First-principles data

When Zr4RuTe4 [I4/m] is calculated with DFT-r2SCAN, the V/N is 24.7 Å³ per atom. When the (110) surface plane of alpha-ZnP2O6 is calculated with DFT-r2SCAN, the ionization energy is 8.19 eV. We ran r2SCAN+rVV10 on AgZnGaTe3 [I-42d] and found that its enthalpy of formation is -0.37 eV atom⁻¹. We ran DFT-r2SCAN on the (411) surface plane of Sr3Rh4Sn4 [I-43m] and found that its surface energy γ is 1.06 J m⁻². When the (010) surface plane of InNbO3 [P1] is calculated with DFT-r2SCAN, the surface energy γ is 0.60 J m⁻². When K2Ni3F8 [C2/m] is calculated with r2SCAN+U (remark: the magnetic order is undecided), the net spin moment is 0.46 Bohr magnetons per atom. We ran DFT-r2SCAN on YRh6As4 [P-6m2] and found that its enthalpy of formation is -0.75 eV atom⁻¹. When SrY15Pt16P16 [Fmm2] is calculated with DFT-r2SCAN, the calculated band gap is 0.00 eV. We ran DFT-r2SCAN on Ni3ZnN [Pm-3m] and found that its shear modulus is 76 GPa and its Young's modulus E is 204 GPa. We ran DFT-HSE06 on CuAlP2S6 [R3] and found that its calculated band gap is 3.23 eV. We ran DFT-r2SCAN on the (11-1) surface plane of wolframite-type ScNbO4 and found that its r2SCAN energy change on adsorption of H2 without dissociation is -0.18 eV. We ran DFT-HSE06 on Zn3AlAsS3 [R3m] and found that its calculated band gap is 2.18 eV. We ran r2SCAN+rVV10 on Pt2Te [P63/mmc] and found that its crystallographic density Dx is 14.83 g/cm^3, its formation energy ΔEcp relative to the most competing phases is 66 meV atom⁻¹, its cohesive energy per atom is 5.10 eV atom⁻¹ and its Fermi-level density of states is 0.49 per eV per atom. When ZnInAsTe [R3m] is calculated with DFT-HSE06, the calculated minimum direct energy gap is 0.94 eV and the calculated electronic band gap Eg with SOC included is 0.74 eV. We ran DFT-r2SCAN on SrAg2O2 [I41/amd] (spin-unpolarized) and found that its enthalpy of formation is -1.28 eV atom⁻¹. We ran DFT-r2SCAN on ordered Mg7Ga0.5Al0.5 [P-6m2] and found that its V/N is 21.5 Å³ per atom. We ran DFT-r2SCAN on PbC2O4 [P-1] and found that its ε_elec from r2SCAN is 3.56. When double perovskite Ba2CoMoO6 is calculated with DFT-r2SCAN, the V/N is 13.2 Å³ per atom. In experiments on it, the volume is 13.22 Å³/atom (diffraction). We ran r2SCAN+rVV10 on Ca2ZnAsN [P21/m] and found that its calculated band gap is 0.99 eV. We ran r2SCAN+U on K4MnO4 [P-1] and found that its crystallographic density Dx is 2.80 g/cm^3 and its formation energy ΔEcp relative to the most competing phases is -12 meV atom⁻¹. We ran r2SCAN+rVV10 on RuGa15Si8Te8 [C2] and found that its shear modulus is 33 GPa and its Young's modulus E is 83 GPa. When AgCuAl2O4 [P-6m2] is calculated with DFT-r2SCAN, the enthalpy of formation is -2.23 eV atom⁻¹. When H(i) in Fe3Al2Si3 [P-1] is calculated with DFT-r2SCAN, the H binding energy (one added atom) is -0.75 eV, the volume occupied by a single inserted H atom is 3.7 Å3 and the difference in total cell magnetic moment (with minus without one interstitial H atom) is 1 μ_B. We ran r2SCAN+U on Lu24Cu23SbO72 [P-1] and found that its V/N is 10.9 Å³ per atom. We ran DFT-r2SCAN on the (10-11) surface of InNb6Te8 [R-3] (slab: large) and found that its H adsorption energy (r2SCAN) is -0.26 eV, its ΔE_ads(OOH) at the r²SCAN level is 2.563 eV and its E_ads(H) − E_ads(OOH) (r²SCAN) is -2.83 eV. When hexagonal BaTiO3 is calculated with DFT-r2SCAN, the ε_elec from r2SCAN is 5.45. Experiment gives BaTiO3 (tetragonal perovskite, P4mm) an electronic permittivity of 5.3 (single crystal, ellipsometry). When the (01-15) surface plane of In3Te2 [R-3m] is calculated with RPBE, the surface energy γ is 0.09 J m⁻². We ran r2SCAN+rVV10 on neutral V(Te) in BaSbTe3 [P212121] (tellurium chemical potential at its upper limit) and found that its E_form is 0.81 eV. When the (0001) surface of CaMgGe3O8 [R-3m] is calculated with DFT-r2SCAN, the surface energy γ is 0.87 J m⁻². We ran r2SCAN+U on neutral V(W) in LiWMoO3(PO4)2 [Cm] and found that its ΔM_tot per vacancy is 2 μ_B. When Li3Ce4O4S4 [I-42m] is calculated with DFT-r2SCAN, the V/N is 17.5 Å³ per atom. When the (110) surface plane of Pd8Al [I4/mmm] is calculated with DFT-r2SCAN, the surface energy γ is 1.65 J m⁻².